aluminium antimonide (AlSb) (space group F-43m) by r2SCAN+rVV10 -> direction-averaged coefficient of linear thermal expansion (CLTE) at room temperature 4.3 ×10⁻⁶ K⁻¹, mean coefficient of linear thermal expansion from 300 to 1000 K 4.9 ×10⁻⁶ K⁻¹, α_L (full QHA, 300 K) 4.4 ×10⁻⁶ K⁻¹, average Gruneisen parameter at room temperature 0.57, thermal pressure coefficient γ_V at room temperature 0.73 MPa/K, zero-point lattice expansion ΔV/V 0.38 % of volume [experiment: linear thermal expansion coefficient = 4.88 10⁻⁶/K (zincblende), Grüneisen parameter = 0.6 (high-temperature value, thermal expansion)]
ζ-Fe2N-type tungsten hemicarbide by DFT (r2SCAN) -> direction-averaged coefficient of linear thermal expansion (CLTE) at room temperature 5.1 ×10⁻⁶ K⁻¹, mean coefficient of linear thermal expansion from 300 to 1000 K 5.8 ×10⁻⁶ K⁻¹, α_L (full QHA, 300 K) 5.2 ×10⁻⁶ K⁻¹, average Gruneisen parameter at room temperature 1.97, thermal pressure coefficient γ_V at room temperature 5.3 MPa/K, zero-point lattice expansion ΔV/V 0.39 % of volume [experiment: linear thermal expansion coefficient = 5.8 10⁻⁶/K (orthorhombic)]
LaRh₃B₂ (space group P6/mmm) by DFT (r2SCAN) -> direction-averaged coefficient of linear thermal expansion (CLTE) at room temperature 10.7 ×10⁻⁶ K⁻¹, α_L (full QHA, 300 K) 11.6 ×10⁻⁶ K⁻¹, average Gruneisen parameter at room temperature 2.43, thermal pressure coefficient γ_V at room temperature 6.5 MPa/K, zero-point lattice expansion ΔV/V 0.59 % of volume, average atomic volume at room temperature 13.80 Å³/atom [experiment: volume = 13.63 Å³/atom (diffraction)]
Hf₃TiN₄ (space group Pm-3m) by DFT (r2SCAN) -> direction-averaged coefficient of linear thermal expansion (CLTE) at room temperature 6.4 ×10⁻⁶ K⁻¹, mean coefficient of linear thermal expansion from 300 to 1000 K 7.6 ×10⁻⁶ K⁻¹, α_L (full QHA, 300 K) 6.6 ×10⁻⁶ K⁻¹, electronic contribution to the CTE 0.1 ×10⁻⁶ K⁻¹, average Gruneisen parameter at room temperature 1.72, thermal pressure coefficient γ_V at room temperature 5.1 MPa/K
molybdenum mononitride (MoN) (space group P6₃/mmc) by DFT (r2SCAN) -> direction-averaged coefficient of linear thermal expansion (CLTE) at room temperature 7.3 ×10⁻⁶ K⁻¹, mean coefficient of linear thermal expansion from 300 to 1000 K 8.5 ×10⁻⁶ K⁻¹, α_L (full QHA, 300 K) 7.8 ×10⁻⁶ K⁻¹, electronic contribution to the CTE 0.1 ×10⁻⁶ K⁻¹, average Gruneisen parameter at room temperature 2.45, thermal pressure coefficient γ_V at room temperature 7.9 MPa/K
Fe2AlB2 (space group Cmmm) by DFT (r2SCAN) -> direction-averaged coefficient of linear thermal expansion (CLTE) at room temperature 7.2 ×10⁻⁶ K⁻¹, mean coefficient of linear thermal expansion from 300 to 1000 K 8.7 ×10⁻⁶ K⁻¹, α_L (full QHA, 300 K) 7.4 ×10⁻⁶ K⁻¹, electronic contribution to the CTE -0.1 ×10⁻⁶ K⁻¹, average Gruneisen parameter at room temperature 1.45, thermal pressure coefficient γ_V at room temperature 4.8 MPa/K [experiment: linear thermal expansion coefficient = 13.5 10⁻⁶/K (polycrystal, 295 to 1348 K, dilatometry)]
η-Mn3N2 (space group I4/mmm) by DFT (r2SCAN) -> direction-averaged coefficient of linear thermal expansion (CLTE) at room temperature 10.0 ×10⁻⁶ K⁻¹, mean coefficient of linear thermal expansion from 300 to 1000 K 11.4 ×10⁻⁶ K⁻¹, α_L (full QHA, 300 K) 10.5 ×10⁻⁶ K⁻¹, electronic contribution to the CTE -0.2 ×10⁻⁶ K⁻¹, average Gruneisen parameter at room temperature 1.23, thermal pressure coefficient γ_V at room temperature 3.9 MPa/K
cubic dititanium carbide by DFT (r2SCAN) -> direction-averaged coefficient of linear thermal expansion (CLTE) at room temperature 4.6 ×10⁻⁶ K⁻¹, mean coefficient of linear thermal expansion from 300 to 1000 K 5.5 ×10⁻⁶ K⁻¹, α_L (full QHA, 300 K) 4.7 ×10⁻⁶ K⁻¹, electronic contribution to the CTE -0.1 ×10⁻⁶ K⁻¹, average Gruneisen parameter at room temperature 0.84, thermal pressure coefficient γ_V at room temperature 2.0 MPa/K
T′-lanthanum copper oxide (space group I4/mmm) by DFT (r2SCAN) -> direction-averaged coefficient of linear thermal expansion (CLTE) at room temperature 11.3 ×10⁻⁶ K⁻¹, mean coefficient of linear thermal expansion from 300 to 1000 K 12.4 ×10⁻⁶ K⁻¹, α_L (full QHA, 300 K) 12.1 ×10⁻⁶ K⁻¹, average Gruneisen parameter at room temperature 1.85, thermal pressure coefficient γ_V at room temperature 4.6 MPa/K, zero-point lattice expansion ΔV/V 0.69 % of volume [experiment: La2CuO4 (Cmce): linear thermal expansion coefficient = 13.8 10⁻⁶/K (293 to 1273 K, mean value)]
AgInSe2 (space group R-3m) by DFT (r2SCAN) -> direction-averaged coefficient of linear thermal expansion (CLTE) at room temperature 23.0 ×10⁻⁶ K⁻¹, α_L (full QHA, 300 K) 29.0 ×10⁻⁶ K⁻¹, electronic contribution to the CTE -0.1 ×10⁻⁶ K⁻¹, average Gruneisen parameter at room temperature 2.48, thermal pressure coefficient γ_V at room temperature 4.5 MPa/K, zero-point lattice expansion ΔV/V 0.46 % of volume [experiment: AgInSe2 (chalcopyrite, I-42d): linear thermal expansion coefficient = -0.5 10⁻⁶/K (301 K, average over axes, X-ray powder diffraction)]
Al₄SbAs₃ (space group P-43m) by r2SCAN+rVV10 -> direction-averaged coefficient of linear thermal expansion (CLTE) at room temperature 4.5 ×10⁻⁶ K⁻¹, mean coefficient of linear thermal expansion from 300 to 1000 K 5.3 ×10⁻⁶ K⁻¹, α_L (full QHA, 300 K) 4.6 ×10⁻⁶ K⁻¹, average Gruneisen parameter at room temperature 0.63, thermal pressure coefficient γ_V at room temperature 0.95 MPa/K, zero-point lattice expansion ΔV/V 0.42 % of volume
Ga₄SbAs₃ (space group P-43m) by r2SCAN+rVV10 -> direction-averaged coefficient of linear thermal expansion (CLTE) at room temperature 6.5 ×10⁻⁶ K⁻¹, mean coefficient of linear thermal expansion from 300 to 1000 K 6.9 ×10⁻⁶ K⁻¹, α_L (full QHA, 300 K) 6.6 ×10⁻⁶ K⁻¹, average Gruneisen parameter at room temperature 0.81, thermal pressure coefficient γ_V at room temperature 1.3 MPa/K, zero-point lattice expansion ΔV/V 0.36 % of volume
antiperovskite tetramanganese nitride by DFT (r2SCAN) -> direction-averaged coefficient of linear thermal expansion (CLTE) at room temperature 7.5 ×10⁻⁶ K⁻¹, mean coefficient of linear thermal expansion from 300 to 1000 K 8.8 ×10⁻⁶ K⁻¹, α_L (full QHA, 300 K) 7.8 ×10⁻⁶ K⁻¹, average Gruneisen parameter at room temperature 1.05, thermal pressure coefficient γ_V at room temperature 3.0 MPa/K, zero-point lattice expansion ΔV/V 0.64 % of volume
TaN (space group P-62m) by DFT (r2SCAN) -> direction-averaged coefficient of linear thermal expansion (CLTE) at room temperature 4.1 ×10⁻⁶ K⁻¹, mean coefficient of linear thermal expansion from 300 to 1000 K 5.2 ×10⁻⁶ K⁻¹, α_L (full QHA, 300 K) 4.2 ×10⁻⁶ K⁻¹, average Gruneisen parameter at room temperature 1.49, thermal pressure coefficient γ_V at room temperature 3.9 MPa/K, zero-point lattice expansion ΔV/V 0.51 % of volume [experiment: linear thermal expansion coefficient = 3.2 10⁻⁶/K (ε, hexagonal)]
CsCl-type iron rhodium by DFT (r2SCAN) -> direction-averaged coefficient of linear thermal expansion (CLTE) at room temperature 8.9 ×10⁻⁶ K⁻¹, mean coefficient of linear thermal expansion from 300 to 1000 K 9.5 ×10⁻⁶ K⁻¹, α_L (full QHA, 300 K) 9.4 ×10⁻⁶ K⁻¹, electronic contribution to the CTE 0.1 ×10⁻⁶ K⁻¹, average Gruneisen parameter at room temperature 1.93, thermal pressure coefficient γ_V at room temperature 5.7 MPa/K [experiment: linear thermal expansion coefficient = 9.5 10⁻⁶/K (295 K, measured value quoted from Ibarra and Algarabel)]
luzonite (Cu₃AsS₄) by DFT (r2SCAN) -> direction-averaged coefficient of linear thermal expansion (CLTE) at room temperature 12.6 ×10⁻⁶ K⁻¹, mean coefficient of linear thermal expansion from 300 to 1000 K 14.0 ×10⁻⁶ K⁻¹, α_L (full QHA, 300 K) 13.5 ×10⁻⁶ K⁻¹, electronic contribution to the CTE 0.3 ×10⁻⁶ K⁻¹, average Gruneisen parameter at room temperature 1.42, thermal pressure coefficient γ_V at room temperature 3.0 MPa/K [experiment: Cu3AsS4 (enargite, Pmn21): linear thermal expansion coefficient = 3.2 10⁻⁶/K]
V₅Se₄ (space group C2/m) by DFT (r2SCAN) -> direction-averaged coefficient of linear thermal expansion (CLTE) at room temperature 13.1 ×10⁻⁶ K⁻¹, α_L (full QHA, 300 K) 13.9 ×10⁻⁶ K⁻¹, electronic contribution to the CTE -0.1 ×10⁻⁶ K⁻¹, average Gruneisen parameter at room temperature 1.10, thermal pressure coefficient γ_V at room temperature 2.3 MPa/K, zero-point lattice expansion ΔV/V 0.57 % of volume
MgGe2O5 (space group P-1) by DFT (r2SCAN) -> direction-averaged coefficient of linear thermal expansion (CLTE) at room temperature 7.9 ×10⁻⁶ K⁻¹, mean coefficient of linear thermal expansion from 300 to 1000 K 9.7 ×10⁻⁶ K⁻¹, α_L (full QHA, 300 K) 8.4 ×10⁻⁶ K⁻¹, average Gruneisen parameter at room temperature 1.14, thermal pressure coefficient γ_V at room temperature 3.3 MPa/K, zero-point lattice expansion ΔV/V 0.88 % of volume
wurtzite ZnO (space group P63mc) by DFT (r2SCAN) -> direction-averaged coefficient of linear thermal expansion (CLTE) at room temperature 3.8 ×10⁻⁶ K⁻¹, mean coefficient of linear thermal expansion from 300 to 1000 K 5.4 ×10⁻⁶ K⁻¹, α_L (full QHA, 300 K) 3.9 ×10⁻⁶ K⁻¹, average Gruneisen parameter at room temperature 0.60, thermal pressure coefficient γ_V at room temperature 1.7 MPa/K, zero-point lattice expansion ΔV/V 0.70 % of volume [experiment: linear thermal expansion coefficient = 6.8 10⁻⁶/K (zincite, mean coefficient on heating, labelled alpha-1000; bulk linear, not along one axis), Grüneisen parameter = 0.814 (zincite, 298 K)]
alpha-moly disilicide (space group I4/mmm) by DFT (r2SCAN) -> direction-averaged coefficient of linear thermal expansion (CLTE) at room temperature 6.7 ×10⁻⁶ K⁻¹, mean coefficient of linear thermal expansion from 300 to 1000 K 7.6 ×10⁻⁶ K⁻¹, α_L (full QHA, 300 K) 6.9 ×10⁻⁶ K⁻¹, average Gruneisen parameter at room temperature 1.64, thermal pressure coefficient γ_V at room temperature 4.3 MPa/K, zero-point lattice expansion ΔV/V 0.51 % of volume [experiment: linear thermal expansion coefficient = 8.51 10⁻⁶/K (298 to 1273 K)]
magnesium orthovanadate (Mg₃V₂O₈) (space group R-3m) by DFT (r2SCAN) -> direction-averaged coefficient of linear thermal expansion (CLTE) at room temperature 8.8 ×10⁻⁶ K⁻¹, mean coefficient of linear thermal expansion from 300 to 1000 K 10.6 ×10⁻⁶ K⁻¹, α_L (full QHA, 300 K) 9.1 ×10⁻⁶ K⁻¹, average Gruneisen parameter at room temperature 1.18, thermal pressure coefficient γ_V at room temperature 3.2 MPa/K, zero-point lattice expansion ΔV/V 0.93 % of volume
famatinite Cu3SbS4 (space group I-42m) by DFT (r2SCAN) -> direction-averaged coefficient of linear thermal expansion (CLTE) at room temperature 11.7 ×10⁻⁶ K⁻¹, mean coefficient of linear thermal expansion from 300 to 1000 K 13.0 ×10⁻⁶ K⁻¹, α_L (full QHA, 300 K) 12.5 ×10⁻⁶ K⁻¹, electronic contribution to the CTE 0.3 ×10⁻⁶ K⁻¹, average Gruneisen parameter at room temperature 1.32, thermal pressure coefficient γ_V at room temperature 2.6 MPa/K
ZrTiN₂ (space group P4/mmm) by DFT (r2SCAN) -> direction-averaged coefficient of linear thermal expansion (CLTE) at room temperature 8.3 ×10⁻⁶ K⁻¹, mean coefficient of linear thermal expansion from 300 to 1000 K 9.6 ×10⁻⁶ K⁻¹, α_L (full QHA, 300 K) 8.8 ×10⁻⁶ K⁻¹, electronic contribution to the CTE 0.1 ×10⁻⁶ K⁻¹, average Gruneisen parameter at room temperature 2.18, thermal pressure coefficient γ_V at room temperature 6.6 MPa/K
YGe3 (space group Cmcm) by DFT (r2SCAN) -> direction-averaged coefficient of linear thermal expansion (CLTE) at room temperature 17.2 ×10⁻⁶ K⁻¹, electronic contribution to the CTE 0.1 ×10⁻⁶ K⁻¹, average Gruneisen parameter at room temperature 2.12, thermal pressure coefficient γ_V at room temperature 4.1 MPa/K, zero-point lattice expansion ΔV/V 0.46 % of volume, average atomic volume at room temperature 21.01 Å³/atom